Calculated properties

Task: estimate the HSE result for cubic zinc fluorotitanate (ZnTiF₆) [Fm3̄m] (at 12 GPa).
Answer: calculated E_gap 6.55 eV

Task: estimate the HSE result for orthorhombic intermetallic WRu₆Ti₅ [Cmmm] (cell parameters taken from WRu₆Al₅).
Answer: calculated E_gap 0.00 eV

Task: estimate the PBEsol+SOC result for rhombohedral Ba₂CdB₂O₆ [R3̄m].
Answer: calculated E_gap 3.09 eV

Q: What does SCAN give for FeZn2Al6 [P-62m]?
A: The calculated E_gap is 0.00 eV.

Q: What does LDA give for tetragonal intermetallic Mg₄Sc₅Ni [P4/mmm] (under uniaxial strain of -1% in the [001] direction)?
A: The calculated E_gap is 0.00 eV.

Task: estimate the HISS+SOC result for tetragonal Zr₄TiC₄ (zirconium titanium carbide) [I4/m].
Answer: calculated E_gap 0.00 eV

Task: estimate the r2SCAN+rVV10 result for MoSe2 [P-6m2] (at 4 GPa).
Answer: calculated E_gap 0.81 eV
Experimentally, MoSe2 (2H, P63/mmc) at ambient pressure has a band gap of 1.1 eV (indirect, bulk).

Task: estimate the HSE06+D3(BJ) result for monoclinic C₁₆H₆Cl₂N₄ [P2₁/c] (at 1.5 GPa).
Answer: calculated E_gap 2.12 eV

Task: estimate the HSE result for tetragonal NbCoSe₂ (niobium cobalt selenide) [P4̄m2] ((001) biaxial strain, ε = +2.4%).
Answer: calculated E_gap 0.00 eV

Q: What does HSE give for trigonal intermetallic Co₂Al₃ [P3̄m1] (cell parameters taken from Co₂Ga₃)?
A: The calculated E_gap is 0.00 eV.

Task: estimate the WC result for tetragonal Y₂OsPt₃Si₄ (yttrium osmium platinum silicide) [P4̄m2].
Answer: calculated E_gap 0.00 eV

Q: What does HSE12s give for cinnabar cadmium(II) telluride [P3₁21]?
A: The calculated E_gap is 1.12 eV.
When CdTe (F-43m) is measured, the band gap is 1.44 eV.

Q: What does LDA give for trigonal Al₄N₂AsSb [P3m1] (at 5 GPa)?
A: The calculated E_gap is 0.00 eV.

Task: estimate the BLYP+D3 result for Zn4SnSiO8 [P3m1].
Answer: calculated E_gap 1.25 eV

Q: What does r2SCAN+D3(BJ) give for Ga4Se3S [P63mc] (+1.2% uniaxial strain along [1-100])?
A: The calculated E_gap is 1.44 eV.

Task: estimate the HSE result for Ga8B4AsPSb10 [Cm].
Answer: calculated E_gap 0.17 eV

Q: What does rSCAN give for rhombohedral Sb₂Se₂Te [R3̄m] (under uniaxial strain of -2% in the [112̄0] direction)?
A: The calculated E_gap is 0.57 eV.

Q: What does evGW@r2SCAN give for orthorhombic ZrSeTe [I2₁2₁2₁]?
A: The calculated E_gap is 2.50 eV.

Task: estimate the B3PW91 result for MgCd2S2Se [I4mm].
Answer: calculated E_gap 1.33 eV

Q: What does r²SCAN give for V6WPd [Fmmm]?
A: The calculated E_gap is 0.00 eV.

Q: What does v2-sregTM give for Nb3Co [P4/mmm]?
A: The calculated E_gap is 0.00 eV.

Task: estimate the HSE result for tetragonal intermetallic Mn₂CoPt₂Ni [P4mm] (remark: not the ground state; doubtful: the cell isn't fully relaxed).
Answer: calculated E_gap 0.00 eV

Task: estimate the PBEsol+DMFT result for cubic BaCu₃O₄ (barium copper oxide) [Pm3̄n].
Answer: calculated E_gap 2.08 eV

Task: estimate the HSE result for trigonal CrCdO₆I [P3̄1m].
Answer: calculated E_gap 0.00 eV